Calculated properties

Within HSE06, Cu<sub>2</sub>SnBr<sub>6</sub> (space group P2<sub>1</sub>/c) is found to have a calculated bandgap energy of 1.18 eV.
Within r²SCAN, the (010) facet of Ba<sub>5</sub>In<sub>2</sub>O<sub>2</sub> (space group C2/m) (remark: on (010), N next to Ba, H to O) is found to have an E<sub>FS</sub>(NH<sub>3</sub> dissociation, adjacent fragments, r²SCAN) of -0.20 eV.
YNi<sub>3</sub>P<sub>2</sub> (space group Pmmn) was studied in r²SCAN, where its incompressibility equals 170 GPa.
Within HSE06 with spin-orbit coupling, Au(SeO<sub>3</sub>)Br (space group P-1) is found to have a HSE06+SOC band gap of 2.17 eV, a valence-band-edge spin splitting calculated with HSE06 of 0.000 meV, a linear spin-splitting coefficient at the valence band maximum (HSE06) of 0.00 eV Å, a Rashba contribution to the spin texture at the valence band edge (HSE06) of 0.00 %, a HSE06 spin-splitting energy ΔE at the CBM of 0.000 meV and a HSE06 k-linear spin-splitting coefficient at the CBM of 0.00 eV Å.
boron antimonide (space group F-43m) was studied in derived from a search for surface states (r2SCAN) (remark: a learned potential puts a cut that couldn't be used 0.27 J/m² lower), where its bulk bandgap retention at the surface with a semilocal functional equals 23 %.
The (001) facet of GaZr<sub>3</sub>S<sub>3</sub> (space group P2<sub>1</sub>/m) was studied in r²SCAN, where its specific surface energy equals 0.41 J/m².
Within r²SCAN, Cu<sub>3</sub>SbSe<sub>4</sub> (space group P-43m) is found to have a heat of formation of -0.23 eV/atom. In the lab, Cu3SbSe4 (I-42m) shows a formation enthalpy of -178.6 kJ/mol (powder, 298 K, EMF).
Within r²SCAN, V<sub>7</sub>Si (space group I4/mmm) is found to have a mass density of 6.09 g/cc, a formation energy with respect to competing phases of 69 meV/atom and a cohesive energy E<sub>c</sub> of 4.87 eV/atom.